DFT results

According to WC, ordered ZnS₀.₅Se₀.₅ (space group Cm) has a calculated largest spacing between adjacent energy levels near the Fermi level of 1.671 eV and a calculated highest occupied to lowest unoccupied eigenvalue gap of 1.671 eV.
According to PBE, P replacing S (site 2 of 2) in Zn₃S₂Se (space group P3m1) (site fraction 1/8) has a calculated largest spacing between adjacent energy levels near the Fermi level of 1.911 eV and a calculated highest occupied to lowest unoccupied eigenvalue gap of 0.000 eV.
According to PBEsol, a neutral F interstitial in Li16Nb2N8O (space group R-3) (27-atom cell) has a calculated largest spacing between adjacent energy levels near the Fermi level of 3.263 eV and a calculated highest occupied to lowest unoccupied eigenvalue gap of 0.000 eV.
At the GFN1-xTB (tight binding) level, Cl replacing S (site 5 of 6) in ordered W₀.₅Mo₀.₅S₁.₅Se₀.₅ (space group P3m1) (site fraction 1/18) shows a calculated largest spacing between adjacent energy levels near the Fermi level of 1.077 eV and a calculated highest occupied to lowest unoccupied eigenvalue gap of 0.000 eV.
According to HSE06, vanadium replacing Ti in ordered Hf₀.₅Ti₀.₅O₂ (space group I4̄m2) (site fraction 1/5) (remark: doubtful) has a calculated largest spacing between adjacent energy levels near the Fermi level of 2.728 eV. Experiment gives Hf0.5Ti0.5O2 (orthorhombic, Pbcn) an optical gap of 3.42 eV (film, annealed, indirect allowed transition, XPS Hf:Ti 0.38:0.62, optical absorption).
At the r²SCAN level, a neutral vacant N site (site 1 of 8) in ordered Si₀.₅Ge₂.₅N₄ (space group Pm) (simulation box of 28 atoms) shows a calculated largest spacing between adjacent energy levels near the Fermi level of 0.997 eV and a calculated highest occupied to lowest unoccupied eigenvalue gap of 0.018 eV.
According to PBE, Mg₃S₂Se (space group P3m1) has a calculated largest spacing between adjacent energy levels near the Fermi level of 2.882 eV and a calculated highest occupied to lowest unoccupied eigenvalue gap of 2.882 eV.
According to r²SCANh, Pb substituting for Na in Na2MgC2O6 (space group R-3) (1 in 8) has a calculated largest spacing between adjacent energy levels near the Fermi level of 2.965 eV, a calculated highest occupied to lowest unoccupied eigenvalue gap of 1.722 eV, a total magnetization of the cell of 1 μ_B and a maximum site-projected spin moment of 0.204 μ_B.
According to PBE, Ca replacing Cs in Cs₂SeBr₆ (space group Fm3̄m) (site fraction 1/8) (remark: doubtful) has a calculated largest spacing between adjacent energy levels near the Fermi level of 1.278 eV.
According to PBE, Te replacing Se (site 1 of 3) in HfSn₄S₇Se₃ (space group P1) (site fraction 1/6) has a calculated largest spacing between adjacent energy levels near the Fermi level of 0.317 eV and a calculated highest occupied to lowest unoccupied eigenvalue gap of 0.317 eV.
According to PBE0, a neutral Al-on-Sc antisite (site 2 of 2) in ordered Sc₀.₇₅Al₀.₂₅N (space group C2/m) (simulation box of 32 atoms) has a calculated largest spacing between adjacent energy levels near the Fermi level of 2.260 eV and a calculated highest occupied to lowest unoccupied eigenvalue gap of 2.260 eV.
At the PBE0 level, a neutral S vacancy (site 1 of 2) in Cd3SSe2 (space group Cm) (36-atom cell) shows a calculated largest spacing between adjacent energy levels near the Fermi level of 2.995 eV and a calculated highest occupied to lowest unoccupied eigenvalue gap of 2.995 eV.
At the HSE06+D3(BJ) level, a neutral Br-on-Cl antisite in ordered LiCl₀.₅Br₀.₅ (space group R3̄m) (simulation box of 28 atoms) shows a calculated largest spacing between adjacent energy levels near the Fermi level of 6.337 eV and a calculated highest occupied to lowest unoccupied eigenvalue gap of 6.337 eV.
According to r²SCAN, ordered Si₀.₅Ge₀.₅C (space group P4̄m2) has a calculated largest spacing between adjacent energy levels near the Fermi level of 1.763 eV and a calculated highest occupied to lowest unoccupied eigenvalue gap of 1.763 eV.
According to mBJ, As replacing O (site 4 of 4) in ordered Hf₀.₂₅Zr₀.₅Ti₀.₂₅O₂ (space group P2) (x_As = 4.17%) (remark: doubtful) has a calculated largest spacing between adjacent energy levels near the Fermi level of 2.119 eV.
At the LDA level, N replacing O (site 3 of 3) in ordered Hf₀.₄Zr₀.₆O₂ (space group I4/mmm) (x_N = 10%) (remark: doubtful: the moment doesn't fit the electron count, so bands are partly filled on this k-mesh) shows a calculated largest spacing between adjacent energy levels near the Fermi level of 2.277 eV and a calculated highest occupied to lowest unoccupied eigenvalue gap of 0.000 eV.
At the PBE level, Sb substituting for Si (6-fold site) in Ge3Si3N8 (space group Imm2) (1 in 6) shows a calculated largest spacing between adjacent energy levels near the Fermi level of 1.822 eV and a calculated highest occupied to lowest unoccupied eigenvalue gap of 0.000 eV.
According to revPBE, a neutral Hg-on-Mg antisite in MgCdHgSe₃ (space group P3m1) (simulation box of 24 atoms) has a calculated largest spacing between adjacent energy levels near the Fermi level of 0.209 eV and a calculated highest occupied to lowest unoccupied eigenvalue gap of 0.209 eV.
At the PBE+D3(BJ) level, a neutral vacant Al site (next to 1 Al and 3 Se) in ordered AlSe₀.₅S₀.₅ (space group P6̄m2) (simulation box of 32 atoms) (remark: doubtful: the moment doesn't fit the electron count, so bands are partly filled on this k-mesh) shows a calculated largest spacing between adjacent energy levels near the Fermi level of 0.702 eV and a calculated highest occupied to lowest unoccupied eigenvalue gap of 0.000 eV.
According to PBE, Pb replacing Ti in a sheet of ordered TiCl₁.₅Br₁.₅ (site fraction 1/8) (remark: doubtful: the cells may differ in a second way, such as a distortion that only some of them made, so their differences needn't come from the stated change) has a calculated largest spacing between adjacent energy levels near the Fermi level of 1.479 eV.
According to PBE, P replacing Te in a sheet of PtTe₂ (x_P = 7.14%) (remark: doubtful: the moment doesn't fit the electron count, so bands are partly filled on this k-mesh) has a calculated largest spacing between adjacent energy levels near the Fermi level of 0.444 eV and a calculated highest occupied to lowest unoccupied eigenvalue gap of 0.000 eV.
At the r²SCAN level, Ba replacing Ca in CaMnF₄ (space group I4/mcm) (site fraction 1/4) shows a calculated largest spacing between adjacent energy levels near the Fermi level of 3.128 eV and a calculated highest occupied to lowest unoccupied eigenvalue gap of 3.128 eV.
At the HSEsol level, B₂PAs (space group P4̄m2) shows a calculated largest spacing between adjacent energy levels near the Fermi level of 1.719 eV and a calculated highest occupied to lowest unoccupied eigenvalue gap of 1.719 eV.
At the PBE+D3(BJ) level, the neutral Br self-interstitial in ordered CsGeBr₁.₅I₁.₅ (space group Cm) (simulation box of 30 atoms) shows a calculated largest spacing between adjacent energy levels near the Fermi level of 0.952 eV and a calculated highest occupied to lowest unoccupied eigenvalue gap of 0.000 eV.
According to HSE06@PBE, a neutral vacant Si site in ordered Ge₀.₅Si₀.₅O₂ (space group C222₁) (simulation box of 24 atoms) (remark: doubtful) has a calculated largest spacing between adjacent energy levels near the Fermi level of 2.759 eV.
According to PBE0, a neutral F vacancy in cubic K2SiF6 (space group Fm-3m) (36-atom cell) has a calculated largest spacing between adjacent energy levels near the Fermi level of 5.761 eV, a calculated highest occupied to lowest unoccupied eigenvalue gap of 3.620 eV, a total magnetization of the cell of 1 μ_B and a maximum site-projected spin moment of 0.092 μ_B. Experiment gives undoped K2SiF6 (Fm-3m) an optical gap of 9.6 eV (powder, 7.3 K, exciton peak in synchrotron VUV luminescence excitation spectrum).
According to HSE06@PBE, ordered Mg₀.₅Zn₀.₅O (space group P3̄m1) has a calculated largest spacing between adjacent energy levels near the Fermi level of 3.772 eV and a calculated highest occupied to lowest unoccupied eigenvalue gap of 3.772 eV. As measured, Mg0.5Zn0.5O (alloy) has a band gap of 4.5 eV (film, metastable solid solution).
At the PBE0 level, InGa₂P₃ (space group P3m1) shows a calculated largest spacing between adjacent energy levels near the Fermi level of 2.642 eV and a calculated highest occupied to lowest unoccupied eigenvalue gap of 2.642 eV.
According to HSE06, a neutral H interstitial in MgO (space group Fm-3m) (32-atom cell) (remark: doubtful) has a calculated largest spacing between adjacent energy levels near the Fermi level of 2.797 eV. Experimentally, undoped MgO (magnesia, Fm-3m) has a band gap of 7.8 eV.
According to PBE+D3, Te replacing Br (next to 2 Cd) in ordered Cd₀.₅Mg₀.₅BrI (space group Pmm2) (x_Te = 12.5%) has a calculated largest spacing between adjacent energy levels near the Fermi level of 1.648 eV and a calculated highest occupied to lowest unoccupied eigenvalue gap of 0.473 eV.
At the SCAN level, a neutral vacant O site (site 1 of 4) in YNbO₄ (space group P2₁) (simulation box of 24 atoms) shows a calculated largest spacing between adjacent energy levels near the Fermi level of 2.901 eV and a calculated highest occupied to lowest unoccupied eigenvalue gap of 0.254 eV. When undoped YNbO4 (monoclinic fergusonite, C2/c) is measured, the band gap is 4.55 eV (powder, UV-vis diffuse reflectance).
At the HSE06@PBE level, a neutral O vacancy (site 2 of 3) in In2Si2O7 (space group C2/m) (33-atom cell) shows a calculated largest spacing between adjacent energy levels near the Fermi level of 3.468 eV and a calculated highest occupied to lowest unoccupied eigenvalue gap of 3.468 eV.